When Cs3Pt2Ge2Cl (Pmmn) is calculated with r2SCAN+rVV10, the calculated band gap is 0.00 eV.
We ran HSE on alpha-cesium perrhenate and found that its calculated band gap is 5.87 eV.
We ran HSE on CdAlBr4 (P-3, no. 147) and found that its calculated band gap is 3.40 eV.
When lithium hexafluoroantimonate (R-3, no. 148) is calculated with r²SCAN, the calculated band gap is 6.25 eV.
We ran r²SCAN on GdOsH4 (C222_1, no. 20) and found that its calculated band gap is 0.00 eV.
When AsTeI (P3m1, no. 156) is calculated with HSE, the calculated band gap is 1.38 eV.
When 3R-AgScO2 is calculated with G0W0 with spin-orbit coupling, the calculated band gap is 3.69 eV. As measured, it has an optical gap of 3.8 eV (powder, diffuse reflectance).
When Na2ZnSiTe4 (I-4, no. 82) is calculated with HSE, the calculated band gap is 2.27 eV.
We ran DD-r2SCANH with spin-orbit coupling on cesium tungstate (Pnma, no. 62) and found that its calculated band gap is 8.52 eV.
When Sr7CaSi4S16 (P1, no. 1) is calculated with HSE, the calculated band gap is 4.04 eV.
We ran r²SCAN on tantalum monohydride (P4_2/mmc, no. 131) and found that its calculated band gap is 0.00 eV.
We ran HSE on copper antimony diselenide (Cmc2_1, no. 36) and found that its calculated band gap is 0.82 eV. As measured, CuSbSe2 (phase not stated) has a band gap of 1.1 eV (direct, p-type).